First-principles data

Ti4N5 (space group #87) by the RPA on formation and cohesion (on PBEsol's orbitals) -> cohesive energy in the random-phase approximation 6.10 eV/atom
RbY2CuS4 (space group #63) by HSE -> calculated bandgap 1.93 eV
Rb4PdSn4 (space group #15) by GGA-PBE -> net magnetization 0.00 Bohr magnetons per atom
GeReO4 (space group #13) by r²SCAN -> D_calc 9.04 g/cc, decomposition energy (negative if stable) 87 meV atom⁻¹, cohesive energy 5.44 eV/atom
CsAgCl2 (space group #152) by HSE -> calculated bandgap 3.81 eV [experiment: CsAgCl2 (Cmcm): optical gap 4.17 eV (powder, UV-vis spectrum)]
BaSrHf2O6 (space group #132) by r2SCAN+rVV10 -> E_form -3.70 eV/atom
sulvanite Cu3TaTe4 by HSE -> calculated minimum direct energy gap 2.29 eV
CdGeO3 (space group #21) by r²SCAN -> E_form -1.51 eV/atom
NaPrTiO4 (space group #26), U: 5, valence: 3 by r2SCAN+U, with Pr³⁺ and U = 5 eV -> r2SCAN+U energy of the highest occupied 4f state -1.1 eV, position of the lowest unoccupied 4f level (r2SCAN+U) 4.7 eV
Cu2MnCl4 (space group #82) by r2SCAN+U -> D_calc 2.95 g/cc
Cs3TeCl (space group P63/mmc) by r2SCAN+rVV10 -> net magnetization 0.00 Bohr magnetons per atom
KBa2GdS4 (space group #121) by GGA-PBE -> E_form -1.77 eV/atom
Rb34Sr7S24 (space group #1) by HSE06, on r2SCAN's cells -> HSE06 bandgap deformation potential dE_g/dlnV -2.40 eV, pressure derivative of the energy gap calculated with HSE06 137 meV per GPa
CuCN2 (space group Cmcm) by r²SCAN -> net magnetization 0.00 Bohr magnetons per atom
Cd(OH)2 (space group Pmn21) by r2SCAN+D4, harmonic -> lowest Γ-point optical phonon frequency (r2SCAN, negative if imaginary) 48 cm-1, r2SCAN wavenumber of the highest optical mode at Γ excluding the non-analytical term 3711 cm-1, lowest cell-doubling phonon frequency (r2SCAN, negative if imaginary) 31 cm-1, largest imaginary phonon frequency (r2SCAN, given as negative, 0 if none) 0 cm-1, maximum phonon energy ħω_max (r²SCAN) 3711 cm-1, mean phonon wavenumber at the r²SCAN level 834 cm-1 [experiment: Cd(OH)2 (P-3m1): highest zone-centre phonon 3607 cm⁻¹ (powder, infrared absorption)]
YMn3Al4O12 (space group #204) by r2SCAN+U -> D_calc 4.98 g/cc, decomposition energy (negative if stable) -5 meV atom⁻¹
NaLiS (space group #129) by GGA-PBEsol -> fraction of the positive thermal expansion canceled by negative-Grüneisen modes at 300 K (PBEsol) 0.0 %
LiBiGeO4 (space group #82) by r²SCAN -> net magnetization 0.00 Bohr magnetons per atom
Cs2PdSe4 (space group #12) by r2SCAN+rVV10 -> net magnetization 0.00 Bohr magnetons per atom
Ba2Fe2O5 (space group C2) by r2SCAN+rVV10 -> maximum atomic magnetic moment μ_max 3.42 μ_B, magnetisation μ_0M 0.00 T, energy of the lowest non-ferromagnetic order relative to the ferromagnetic state -340 meV per magnetic atom [experiment: BaFeO2.5 (monoclinic vacancy-ordered perovskite, P21/c): ordered moment 3.8 μB (for Fe, 300 K, neutron powder diffraction)]
Y2AcAg3O6 (space group #193) by r²SCAN -> E_form -2.41 eV/atom
Na2Li2SrP2 (space group R-3m) by HSE -> calculated bandgap 1.79 eV
MnCoGe (space group #129), transition: Néel by PBE force theorem -> paramagnetic Curie temperature θ_p (force theorem) 328 K, energy width of the spin-wave dispersion within the force-theorem approach 407 meV, magnon velocity from the magnetic force theorem 18.6 km s⁻¹
AuBr (space group P42/ncm) by rev-vdW-DF2 -> net magnetization 0.00 Bohr magnetons per atom
CaC3Cl2 (space group #164) by r2SCAN+rVV10 -> E_form -1.37 eV/atom
Cs2Cd3SnAs4 (space group #72) by r2SCAN+rVV10 -> D_calc 5.71 g/cc, decomposition energy (negative if stable) -16 meV atom⁻¹, cohesive energy 2.58 eV/atom
Na2Fe(O2)(PO4) (space group P21/m) by r2SCAN+U -> D_calc 3.41 g/cc, decomposition energy (negative if stable) 84 meV atom⁻¹
Na2SnN2 (space group #164) by r2SCAN+rVV10 -> net magnetization 0.00 Bohr magnetons per atom
Rb5Au3S4 (space group C2) by HSE -> calculated minimum direct energy gap 3.36 eV
Li2IBr (space group #166) by r²SCAN -> E_form -1.53 eV/atom
Fr2AgTaS4 (space group #70) by r2SCAN+rVV10 -> E_form -1.22 eV/atom
ReO3-type CaHfF6, compare: unasked by LDA -> V_LDA 18.33 Å³ per atom, formation energy in the local density approximation -4.047 eV/atom